Calculated properties

[PBE] orthorhombic LaGdSc₂O₆ [Pmn2₁]: largest local moment = 6.80 μ_B, magnetic polarization J = 0.62 T, min(E_non-FM) − E_FM = 0.0 meV per magnetic atom
[r2SCAN] orthorhombic AuCd [Cmcm]: net magnetic moment μ = 0.00 μB per atom
[r2SCAN] trigonal Fe₂HfN₂ [P-3m1]: largest local moment = 3.07 μ_B, magnetic polarization J = 0.00 T, abs(P(E_F)) = 0.0 %, min(E_non-FM) − E_FM = -14.1 meV per magnetic atom
[r2SCAN+rVV10] triclinic Na₃Ni₁₁Co₃O₂₈ [P1]: formation energy from the elements = -1.16 eV atom⁻¹
[r2SCAN+U+rVV10] orthorhombic MoBr₂F [Cmcm]: largest local moment = 1.69 μ_B, magnetic polarization J = 0.00 T, min(E_non-FM) − E_FM = -94 meV per magnetic atom
[r2SCAN] VCl2F [Fddd]: computed minimum direct energy gap = 1.03 eV
[r2SCAN] orthorhombic WFeSi [Pnma], ISPIN = 1: formation energy from the elements = -0.16 eV atom⁻¹
[r2SCAN+U] trigonal rubidium iron molybdate (RbFeMo₂O₈) [P-3m1] (remark: the magnetic order is undecided): largest local moment = 4.05 μ_B, magnetic polarization J = 0.00 T, min(E_non-FM) − E_FM = 0.0 meV per magnetic atom; vs observed: RbFeMo2O8 (P-3): ordered moment = 3.9 μB (for Fe, 2 K, neutron diffraction)
[r2SCAN+rVV10] Rb2CuTaS4 [Fddd]: formation energy from the elements = -1.26 eV atom⁻¹
[HSE06] monoclinic Cs₂La₃YCl₁₄ [P2₁/m]: computed minimum direct energy gap = 5.77 eV
[PBE] layered perovskite KLaTiO₄: net magnetic moment μ = 0.00 μB per atom
[r2SCAN] NaAlO2 [Pna21]: formation energy from the elements = -2.81 eV atom⁻¹; vs observed: formation enthalpy = -1130 kJ/mol (298 K, thermochemical tables)